Compound	Symmetry	System	measured	Theory	Remark	Result
SnGeO₄	I4₁/amd, no. 141	-	-	GGA-PBEsol	-	calculated density 6.138 g/cm³; mean nearest-neighbour distance 1.810 Å; a-axis lattice constant 6.581 Å; length of lattice vector c 6.380 Å; average of the 8 shortest interatomic distances from the Sn site 2.194 Å
SrCu3Si4O12	Im-3	-	-	GGA-PBEsol	-	polycrystalline shear modulus in the Voigt-Reuss-Hill approximation 167.6 GPa; E_VRH 412.6 GPa; second-order elastic constant C11 460.9 GPa; second-order elastic constant C12 153.3 GPa; second-order elastic constant C44 177.4 GPa; largest on-site spin moment 0.606 μ_B
LuTaO₄ (lutetium orthotantalate)	Cmc2₁, no. 36	-	-	HSE06+BSE	doubtful	electron–hole binding energy of the lowest direct excitonic state 0.531 eV; excitation energy of the lowest-lying bright excitonic state 4.896 eV; refractive index at 589 nm including excitonic effects 2.203
C16H4Cl4N4	P-1	at 1.5 GPa	-	SCAN+rVV10	-	computed bandgap 1.71 eV
Fe2InSi	P4/mmm	spins alternating (110) planes	-	vdW-DF-cx	-	density of states within about 0.4 eV of the Fermi energy 1.177 states/eV per atom; largest on-site spin moment 0.001 μ_B
NpSi₂ (neptunium disilicide)	C2/c, no. 15	-	-	r²SCAN	-	density of states within about 0.4 eV of the Fermi energy 0.795 states/eV per atom; largest on-site spin moment 3.693 μ_B
ScHf₃Co₈	R3m, no. 160	-	-	HSE	doubtful: it includes the strain energy of another functional's geometry	formation enthalpy 0.23 eV per atom
LaB6	Pm-3m	-	-	DFT-LDA	-	density of states within about 0.4 eV of the Fermi energy 0.141 states/eV per atom
Al₈PAs₃Sb₄	C2, no. 5	+1.5% uniaxial strain along [010], other dimensions held	-	GGA-PBEsol	-	me* 0.33 m_0
HfSb	P4/nmm, no. 129	-	-	PET-OMat-S (machine-learned potential)	-	atomic volume 23.1 A^3/atom
La₄IrRh₃Au₂	Cm, no. 8	+1.5% uniaxial strain along [100]	-	HISS+SOC	-	density of states within about 0.2 eV of the Fermi energy 0.463 states/eV per atom
Ca₂Pt₂In	C2/c, no. 15	+1.5% biaxial strain in the (100) plane	-	SevenNet-0 (machine-learned potential)	-	atomic volume 23.6 A^3/atom
In₃BAs₂Sb₂	Pmm2, no. 25	-	-	PET-MAD-S 1.6 (machine-learned potential)	-	atomic volume 27.1 A^3/atom
Sr2MgTe3	P-3m1	-	-	TASK	-	hole effective mass mh* harmonically averaged over directions 0.437 m_0
LiRhSe₂	R3̄m, no. 166	-	-	GGA-PBEsol	-	hole effective mass mh* harmonically averaged over directions 1.796 m_0
H6InGaN2F6	Cm	+2% biaxial strain in the (001) plane	-	mBJ	doubtful	hole effective mass mh* harmonically averaged over directions 5.518 m_0
Ga₂TeS	P3m1, no. 156	P3m1 order with 17% unlike pairs	-	HSE06+D3	-	computed bandgap 0.77 eV
CO₂ (carbon dioxide)	P4₂/mnm, no. 136	at 0.5 GPa	CO2 (alpha-CO2 (cubic), Pa-3): highest zone-centre phonon 2344 cm⁻¹ (film, 65 K, infrared transmission spectroscopy)	DFT-LDA	without LO-TO splitting	highest-frequency Γ mode without LO–TO splitting 2390 cm-1
FePt3Ni2	Cmmm	-	-	AM05	doubtful: it includes the strain energy of another functional's geometry	formation enthalpy -0.16 eV per atom
Li₈Cu	I4/mmm, no. 139	-	-	GGA-PBEsol	-	atomic volume 17.4 A^3/atom
Rh₇Li	Fm3̄m, no. 225	-	-	GFN1-xTB (tight binding)	-	polycrystalline shear modulus in the Voigt-Reuss-Hill approximation 96.96 GPa; E_VRH 248.1 GPa; second-order elastic constant C11 278.5 GPa; second-order elastic constant C12 142.1 GPa; second-order elastic constant C44 122.7 GPa; Poisson's ratio (Voigt–Reuss–Hill average) 0.280
ZrW2Se8	P-3m1	-	-	rVV10	without LO-TO splitting	highest-frequency Γ mode without LO–TO splitting 320 cm-1
Zr₂TiPtS₈	P2/m, no. 10	+3.6% uniaxial strain along [010]	-	r²SCAN+D3(BJ)	-	atomic volume 21.3 A^3/atom
Pd₃Bi	I4/mmm, no. 139	-	-	WC	-	density of states within about 0.2 eV of the Fermi energy 0.430 states/eV per atom; average Fermi velocity 5.223 10⁵ m/s
C12H8N2S4	P-1	-	-	HSE06+D3(BJ)	-	computed bandgap 1.94 eV
Zr4Ir2Co	R-3m	-2% biaxial strain in the (0001) plane	-	PET-OMat-S (machine-learned potential)	-	total energy per atom referenced to zero strain 6.984 meV per atom; direction-averaged in-plane stress σip (positive for tension) -2.939 GPa
3C-metallic silver	-	+1.5% biaxial strain in the (111) plane	unstrained Ag (Fm-3m): band gap 0 eV (a metal, no gap)	r²SCAN	-	computed bandgap 0.00 eV
Sr₂Cu₂O₅	Pbam, no. 55	-2.4% uniaxial strain along [100]	-	PET-OMAD-S (machine-learned potential)	-	atomic volume 12.0 A^3/atom
CoAuSn₆	R3̄, no. 148	-	-	SevenNet-0 (machine-learned potential)	-	lowest ω_opt(Γ) (< 0 if imaginary) 37.40 cm-1
Pb₅ZnSTe₅	P3m1, no. 156	-	-	DFT-LDA	-	atomic volume 37.3 A^3/atom
Zr2VS4Se2	Cm	-	-	rev-vdW-DF2	-	magnetic moment per atom 0.11 μB per atom
Ag₂CoGeSe₄	Pmn2₁, no. 31	spins up-down-up-down	-	HISS	-	largest on-site spin moment 2.460 μ_B